| Formula | Symmetry | System | Theory | Remark | Workfunction [eV] | experiment |
|---|---|---|---|---|---|---|
| C | R-3m | 2D slab, 2-layer stack | r2SCAN+rVV10 | doubtful | 4.30 | C (P63/mmc): work function 4.8 eV (film, 7 layers, Kelvin probe force microscopy in ultra-high vacuum) |